Calculated properties

compound  space group  system  theory  remark  result  expt.
PtZr2Se3Te2S  Cm  -  r²SCAN+D3(BJ)  -  V/N 26.7 Å³ per atom  -
Sn4CuCo3  P3m1  -  optB86b-vdW  doubtful: it includes the strain energy of another functional's geometry  formation energy 0.29 eV atom⁻¹  -
Ti3HfC2N2  Pmmm  -1% biaxial strain in the (001) plane  DFT-r2SCAN  -  longest C–X distance (X = first-shell neighbor) 2.230 angstrom; lattice strain Δd/d0 of the (001) planes 0.557 %  -
C4H3OsO4P  Cc  -  r²SCAN+D3(BJ)  -  formation energy -0.54 eV atom⁻¹  -
Mn2C  I4/mcm  -  rev-vdW-DF2  -  DOS near EF (about ±0.2 eV) 1.040 states/eV per atom; near-EF spin polarization -8.25 %; highest spin moment of any atom 0.296 Bohr magnetons  -
WSe2  P-6m2  at 1 GPa  rev-vdW-DF2  -  orientationally averaged effective hole mass (harmonic average) 0.951 mₑ  WSe2 (1H monolayer, P63/mmc): hole mass 0.42 m_e (monolayer, doped, scanning SET compressibility)
Fr8Pd4SbP3  Imm2  -  DFT-PBEsol  -  V/N 36.3 Å³ per atom  -
PdCuN2  I-42d  -  DFT-r2SCAN  -  V/N 11.8 Å³ per atom  -
PbCuSc  P63mc  -  DFT-PBEsol  -  formation energy -0.35 eV atom⁻¹  -
Fe3TiHfP2  R3m  -  DFT-PBEsol  -  softest optical mode frequency at q = 0 (negative if unstable) 142.2 1/cm; onset energy of strong light absorption (abs. coeff. 10/μm) 1.104 eV; reflectivity at 589 nm 54.94 %; n(589 nm) 4.718; 589 nm extinction coefficient 3.030; n(193 nm) 1.875  -
VBaAsO6  P-31m  -  DFT-r2SCAN  -  calculated energy gap 2.04 eV  -
PbSn2MgTe4  P2/m  -  DFT-HSE06  -  V/N 31.4 Å³ per atom  -
GaNa3I4  I4/mmm  -1.5% uniaxial strain along [110]  DFT-r2SCAN  -  E(ε) − E(0) 0.570 meV per atom; uniaxial tensile stress (negative in compression) -0.334 GPa  -
Be3Hg2SnSe6  C2  -  DFT-PBEsol  -  orientationally averaged effective hole mass (harmonic average) 1.126 mₑ  -
ScYSe2O6F2  Pm  -0.8% biaxial strain in the (010) plane  MACE-MPA-0 (machine-learned potential)  -  V/N 16.0 Å³ per atom  -
Ca2Ge4Se3S3  P2/m  on the lattice of Ca2Sn4Se3S3  DFT-r2SCAN  -  orientationally averaged effective hole mass (harmonic average) 0.246 mₑ  -
PtNiO4  P-3m1  -1% uniaxial strain along [0001]  SCAN0  -  calculated min. direct gap 2.522 eV  -
SrLi2Hg2P2  R-3m  -  rMS-RPBEl  -  DOS near EF (about ±0.2 eV) 0.566 states/eV per atom  -
ZnNiFeTi  F-43m  -  DFT-PBEsol  -  calculated density 7.949 g cm⁻³; average distance from each atom to its closest neighbor 2.491 angstrom; length of lattice vector a 5.752 angstrom; average distance from the Zn site to its 8 nearest neighbors 2.491 angstrom  -
Zn2Pb4Se3Te3  C2/m  at 1.5 GPa  DFT (LDA)  -  calculated energy gap 0.22 eV  -
PtSn2TiSe8  Cm  -  rev-vdW-DF2  -  DOS near EF (about ±0.4 eV) 0.333 states/eV per atom  -
Bi2ScSe4  R-3m  -  GFN1-xTB (tight binding)  doubtful: it relaxed to a cell whose proportions differ from the given one's by over 8%  Hill shear modulus 15.61 GPa; E_VRH 41.49 GPa; elastic stiffness coefficient c11 79.84 GPa; elastic stiffness coefficient c12 34.30 GPa; elastic stiffness coefficient c13 26.03 GPa; elastic stiffness coefficient c33 47.79 GPa  -
Sr3Sb2O8  R-3m  +1% biaxial strain in the (0001) plane  DFT-PBEsol  -  electron band mass 0.36 mₑ  -
SnAl2PbO6  Amm2  -  DFT-PBEsol  -  median of the optical transition energies 6.234 eV  -